Simulation summary

Compound, Symmetry, System, Functional, Remark, Volume [A^3/atom], lab value
Ca2TiSiO6, Fm-3m, +3% biaxial strain in the (001) plane, DFT-PBEsol, -, 11, unstrained Ca2TiSiO6 (Fm-3m): volume 10.17 Å³/atom (diffraction)
GePb₃C₃Sn, "Pm, #6", -, DFT-PBEsol, -, 21, -
ferroelectric LiTaO3, R3c, -, DFT-PBE, -, 11, volume 10.56 Å³/atom (diffraction)
AlBNP, "P3m1, #156", -, PET-OMat-S (machine-learned potential), -, 12, -
Sc₂MoN₂O₂, "P-6m2, #187", -, MACE-MPA-0 (machine-learned potential), -, 13, -
ordered Sn₀.₄Ge₀.₆Se₀.₆Te₀.₄, "R3m, #160", uniaxial [010] strain of +1.2%, PET-OMAD-S (machine-learned potential), -, 25, -
TlInSeTe, "Ima2, #46", +1% biaxial strain parallel to (010), DFT-PBE, -, 33, -
SnS, "P6₃mc, #186", -, r2SCAN+rVV10, doubtful: it relaxed to a cell whose proportions differ from the given one's by over 8%, 27, SnS (Pnma): volume 24.19 Å³/atom (diffraction)
ScBiAl₂O₆, "R32, #155", -, DFT (r2SCAN), -, 10, -
WSSe, P3m1, -1.5% uniaxial strain along [11-20], PET-MAD-S 1.6+D3(BJ) (machine-learned potential), -, 19, -
AlCu, "Pm-3m, #221", initially P4/mmm, DFT-PBE, -, 13, AlCu (C2/m): volume 14.03 Å³/atom (diffraction)
InGa₂Sb₃, "P3m1, #156", -, DFT (LDA), -, 30, -
AuAg, "P-6m2, #187", -, PET-OMAD-S (machine-learned potential), -, 17, -
Sb₂STe₂, "Cm, #8", under 1.5 GPa pressure, r2SCAN+D3(BJ), -, 29, -
GaNbCGe, "R3m, #160", -, DFT-PBE, -, 17, -
AgSn2SbBr8, P4mm, -, rev-vdW-DF2, -, 41, -
L11 PtCu, R-3m, -, WC, -, 13, -
CdZn4Se5, I-4m2, -, Stillinger-Weber (force field), -, 24, -
ordered Cd₀.₅Hg₀.₅S₀.₅Se₀.₅, "R3m, #160", uniaxial [0001] strain of -1.5%, DFT (r2SCAN), -, 27, -
ZrTiNb2Si4, Pmm2, -, DFT-PBE, -, 16, -
β-GaTe, -, -, PBE+D3(BJ), -, 30, GaTe (C2/m): volume 29.94 Å³/atom (diffraction)
ordered Ge₂Sn₀.₅Si₀.₅N₄, "R3m, #160", -, PET-OMat-S+D3(BJ) (machine-learned potential), -, 10, -
HfNbSi4, F222, -, PET-OMat-S (machine-learned potential), -, 15, -
Ba₂PbZrO₆, "P4/mmm, #123", -, DFT-PBEsol, -, 15, -